Simulation summary

Within PBE+D3(BJ), NbMoSe2S2 (P-6m2, #187) is found to have a density of electronic states g(E) within roughly 0.4 eV on either side of the Fermi level of 0.394 states/eV per atom.

Within HSE06, Sn2PbS2Se (Cmcm, #63) (remark: doubtful: it includes the strain energy of another functional's geometry) is found to have a mixing energy relative to Pb3S2Se and Sn3S2Se in the I4/mmm structure of 0.469 meV per atom.

Measurements on MnPSe3 (R-3) find a = 6.38 Å. Within rev-vdW-DF2, MnPSe3 (manganese phosphorus triselenide) (R-3, #148) (remark: not the ground state) is found to have a lattice parameter a of 6.307 Å, a c of 19.64 Å, a density of 4.754 g/cm^3, a mean NN distance of 2.326 Å and an average layer-to-layer distance of 6.546 Å.

Within HSEsol, the (11-20) surface of CdHgSeTe (R3m) (6.7 Å film) is found to have a calculated direct gap Eg,dir of 1.810 eV.

Within PBEsol, the (110) surface plane of KHS (potassium hydrosulfide) (P21/m, #11) (9.5 Å film) is found to have a VBM depth below vacuum of 4.61 eV.

Within LDA, W substituting for Re in ReNCl4 (I4) (1 in 4) (remark: doubtful: it includes the strain energy of another functional's geometry) is found to have a substitution energy E_sub of -0.25 eV.

In the lab, KBr (Fm-3m) shows a static permittivity of 4.88 (300 K). Within r2SCAN, rock-salt potassium bromide (Fm-3m, #225) is found to have a low-frequency dielectric constant of 4.8.

the hexagonal close-packed technetium(10-10) surface (11.8 Å film) was studied in PBE, where its density of electronic states g(E) within roughly 0.2 eV on either side of the Fermi level equals 0.970 states/eV per atom.

K3Na3B2S6 (P-1) was studied in PBEsol, where its lattice parameter a equals 6.847 Å, its unit-cell edge length b equals 7.032 Å and its c equals 8.698 Å.

Within r2SCAN+rVV10, a sheet of Hf2SSe2Te (Pm) (4 layers) is found to have a cleavage energy Ecl of 0.29 J/m^2.

Within PBEsol, O substituting for N (site 4 of 8) in SnSi5N8 (Pm) (6.25% O) is found to have a net spin magnetic moment per cell of 0.957 μB and a max. atomic spin moment ms of 0.245 μB.

Si5GeN8 (Cc) was studied in r2SCAN (remark: doubtful), where its E_f equals -1.14 eV per atom.

Experimentally, Pd (Fm-3m) has a work function of 5 eV (polycrystal, outgassed and annealed at high temperature in high vacuum). Within PBEsol, the hcp palladium(0001) surface (13.7 Å film) is found to have an electron work function of 5.42 eV.

Within PBE, the (11-20) surface of Al2AsSb (R3m) (8.4 Å film) (remark: doubtful: it includes the strain energy of another functional's geometry) is found to have a surface energy σ of 0.55 J/m^2.

In the lab, Bi2Te3 (rhombohedral tetradymite, R-3m) shows a band gap of 0.14 eV (film, 10 layers, 300 K, ARPES). A sheet of Bi2Te3 (bismuth telluride) (R-3m, #166) (1 layer) was studied in HSEsol, where its calculated band gap Eg equals 1.51 eV.

The (010) surface plane of Li2HfO3 (lithium hafnate) (C2/c, #15) (8.9 Å film) was studied in rSCAN (remark: doubtful: it includes the strain energy of another functional's geometry), where its surface energy σ equals 2.79 J/m^2.